Q: What does WC give for Cd2Zn2STe3 (Pm) (remark: doubtful: it includes the strain energy of another functional's geometry)?
A: The ΔE_f is -0.4 eV/atom.

Task: estimate the GGA-PBEsol result for Bi2Se3 (P21/m).
Answer: ΔE_f -0.3 eV/atom
In the lab, Bi2Se3 (R-3m) shows a formation enthalpy of -139.6 kJ/mol, or -0.2894 eV/atom (powder, 298 K, EMF of concentration cells).

Q: What does r²SCAN give for SrRh2P2 (P3221) (remark: without LO-TO splitting)?
A: The highest optical phonon frequency at Γ is 447 cm-1.

Q: What does r²SCAN give for Ta2HfC2Si (I4mm) (fixed Ta2NbC2Si cell)?
A: The lowest zone-center optical phonon frequency (negative if imaginary) is 85.88 cm-1.

Q: What does GGA-PBEsol give for Ta2WAl3 (R-3m)?
A: The ΔE_f is -0.2 eV/atom.

Task: estimate the r²SCAN+D3(BJ) result for SnZr3S8 (C2/m).
Answer: ΔE_f -1.5 eV/atom

Q: What does r²SCAN give for In4AlAs5 (I-4) (fixed In4AlP5 cell)?
A: The mean distance to the closest neighbouring atom is 2.465 Å and the average nearest-neighbor distance at the 4-coordinate As site is 2.520 Å.

Task: estimate the r²SCAN+rVV10 result for ZrMn2O6 (P-31m) (remark: not the ground state; doubtful).
Answer: conduction-band effective mass 1.16 m_e